HfTa2N (P4/nmm); r2SCAN (remark: without LO-TO splitting); highest optical phonon frequency at Γ 554 1/cm
tetragonal TiAlTa2O8 (I-4); SevenNet-l3i5 (machine-learned potential) (remark: without LO-TO splitting); highest optical phonon frequency at Γ 729 1/cm
cubic TiIrCuIn (F-43m); optPBE-vdW (remark: without LO-TO splitting); highest optical phonon frequency at Γ 199 1/cm
hexagonal La2GaAl2Ge (P-6m2); PET-MAD-S 1.6 (machine-learned potential) (remark: without LO-TO splitting); highest optical phonon frequency at Γ 322 1/cm
Hf4NbS8Te2 (P3m1); rVV10 (remark: without LO-TO splitting); highest optical phonon frequency at Γ 320 1/cm
orthorhombic Al7N3P3As (Imm2); PET-OMAD-S (machine-learned potential) (remark: without LO-TO splitting); highest optical phonon frequency at Γ 612 1/cm
BaMnOsO6 (P312); SevenNet-0 (machine-learned potential) (remark: without LO-TO splitting); highest optical phonon frequency at Γ 621 1/cm
tetragonal Sc3ZrNi2 (P4/mmm); MACE-MPA-0 (machine-learned potential) (remark: without LO-TO splitting); highest optical phonon frequency at Γ 205 1/cm
C12H12S4 (P21/c), at 4 GPa; r²SCAN+D3(BJ) (remark: without LO-TO splitting); highest optical phonon frequency at Γ 3143 1/cm
tetragonal Au5Zn4Sn (P4/mmm); PBEsol (remark: without LO-TO splitting); highest optical phonon frequency at Γ 161 1/cm
rhombohedral CuInSn6 (R-3); PBEsol (remark: without LO-TO splitting); highest optical phonon frequency at Γ 188 1/cm
orthorhombic CdCu2O3 (Cmmm); MACE-MPA-0 (machine-learned potential) (remark: without LO-TO splitting); highest optical phonon frequency at Γ 521 1/cm
rhombohedral In3GaAsSb3 (R3m); PBEsol (remark: without LO-TO splitting); highest optical phonon frequency at Γ 206 1/cm
KZnN3O6 (R3); PBEsol (remark: without LO-TO splitting); highest optical phonon frequency at Γ 1422 1/cm
InGaAlSb3 (Cm), +3% uniaxial strain along [001]; PBEsol (remark: without LO-TO splitting); highest optical phonon frequency at Γ 305 1/cm
tetragonal FeNi6Zn (P4/mmm); MACE-MPA-0 (machine-learned potential) (remark: without LO-TO splitting); highest optical phonon frequency at Γ 266 1/cm
rhombohedral Sr2OsBiO6 (R-3); MACE-MPA-0 (machine-learned potential) (remark: without LO-TO splitting); highest optical phonon frequency at Γ 648 1/cm
CdO (Fm-3m), +0.75% uniaxial strain along [001]; PET-OMAD-S (machine-learned potential) (remark: without LO-TO splitting); highest optical phonon frequency at Γ 270 1/cm; vs measured: unstrained CdO (rocksalt, Fm-3m): highest zone-centre phonon 262 cm⁻¹ (infrared measurements)
trigonal In6Te2Se3S (P3m1); SevenNet-0+D3(BJ) (machine-learned potential) (remark: without LO-TO splitting); highest optical phonon frequency at Γ 236 1/cm
rhombohedral Au3Cu2 (R-3m); PBEsol (remark: without LO-TO splitting); highest optical phonon frequency at Γ 218 1/cm
Au2CdSiS4 (I-42m); PBEsol (remark: without LO-TO splitting); highest optical phonon frequency at Γ 472 1/cm
C12H4I4Se2S4 (P-1); rVV10 (remark: without LO-TO splitting); highest optical phonon frequency at Γ 3133 1/cm
MnIrCoSn (F-43m); PBEsol (remark: without LO-TO splitting); highest optical phonon frequency at Γ 217 1/cm
CS2 (P42/mnm); PET-OMAD-S+D3(BJ) (machine-learned potential) (remark: doubtful: it relaxed to a cell whose proportions differ from the given one's by over 8%; without LO-TO splitting); highest optical phonon frequency at Γ 1515 1/cm; vs measured: CS2 (Cmce): highest zone-centre phonon 1530 cm⁻¹ (ATR infrared)
trigonal Pt3Pd2Cu (P-3m1); EAM (force field) (remark: without LO-TO splitting); highest optical phonon frequency at Γ 231 1/cm
orthorhombic Ca2Ni2Cu (Immm); SevenNet-l3i5 (machine-learned potential) (remark: without LO-TO splitting); highest optical phonon frequency at Γ 216 1/cm
Ta6C (P-31m); PBEsol (remark: without LO-TO splitting); highest optical phonon frequency at Γ 722 1/cm
Au4CoGa (Cmmm); MACE-MPA-0 (machine-learned potential) (remark: without LO-TO splitting); highest optical phonon frequency at Γ 169 1/cm
cubic TbCo4Au (F-43m); PET-OMat-S (machine-learned potential) (remark: without LO-TO splitting); highest optical phonon frequency at Γ 256 1/cm
monoclinic RbLiPb2S3 (Cm); r2SCAN (remark: doubtful: it relaxed to a cell whose proportions differ from the given one's by over 8%; without LO-TO splitting); highest optical phonon frequency at Γ 408 1/cm
orthorhombic MoPdSi (Pnma); PBEsol (remark: without LO-TO splitting); highest optical phonon frequency at Γ 405 1/cm
rhombohedral KSbTe2 (R3m); PET-OMat-S (machine-learned potential) (remark: without LO-TO splitting); highest optical phonon frequency at Γ 150 1/cm